Computed values

At the PBEsol level, Cs2TiBr6 [Fm-3m] shows a static relative permittivity of 8.

At the PBEsol level, Hg2Mg2S3Se [Pmm2] (remark: doubtful) shows a static relative permittivity of 13.

At the PBEsol level, SrMg5P4 [P-3m1] shows a static relative permittivity of 18.

According to r2SCAN, monoclinic Ga2S3 has a static relative permittivity of 9. In the lab, Ga2S3 (γ, F-43m) shows a static permittivity of 7.5 (298 K, infrared reflectivity).

At the r2SCAN level, NaClF2 [P63/mmc] shows a static relative permittivity of 7.

At the r2SCAN level, CsLiSeO4 [F-43m] shows a static relative permittivity of 6.

At the LDA level, SrCa2O3 [P-3m1] (at p = 3 GPa) shows a static relative permittivity of 15.

According to PBEsol, MgSiF6 [Fm-3m] has a static relative permittivity of 4.

According to r2SCAN+D3(BJ), LiAlSe2O8 [C2/m] has a static relative permittivity of 8.

According to r2SCAN, BaCa2P2 [P-3m1] (+3% uniaxial strain along [11-20], other dimensions held) has a static relative permittivity of 15.

At the PBEsol level, KAlSbH [R3m] ((0001) in-plane biaxial strain of -1%) shows a static relative permittivity of 10.

According to r2SCAN, InBi3Ta4O16 [P1] has a static relative permittivity of 45.

According to PBEsol, Ca2SnGeAs4 [I-4] (remark: doubtful) has a static relative permittivity of 27.

At the PBEsol level, ZnV2O6 [Amm2] shows a static relative permittivity of 15. Measurements on ZnV2O6 (C2/m) find a static permittivity of 14.6 (polycrystal, microwave dielectric measurement).

According to r2SCAN, Cs2S2O5 [P1] has a static relative permittivity of 6.

According to PBEsol, CsLuScF7 [Amm2] has a static relative permittivity of 9.

At the r2SCAN level, K6B2AsP3 [P1] shows a static relative permittivity of 9.

According to PBEsol, β-Y2Si2O7 [C2/m] ((100) in-plane biaxial strain of +1.5%) has a static relative permittivity of 9.

At the LDA level, zinc-blende ZnSe (+3% [001] uniaxial strain, lateral dimensions fixed) (remark: doubtful) shows a static relative permittivity of 11. In the lab, unstrained ZnSe (F-43m) shows a static permittivity of 9.1 (unclamped).

At the r2SCAN+D3(BJ)-ATM level, Ca4ClF3At4 [I-42m] shows a static relative permittivity of 14.

At the GAM level, MgIn2Se4 [I-42m] (remark: doubtful) shows a static relative permittivity of 11.

At the r2SCAN+D3(BJ)-ATM level, YSeO3F [P2_1/m] (+1.5% [100] uniaxial strain) shows a static relative permittivity of 8.

According to GAM, SrCa2S3 [P-3m1] has a static relative permittivity of 13.

At the PBEsol level, Sr2OBrI [C2/m] shows a static relative permittivity of 7.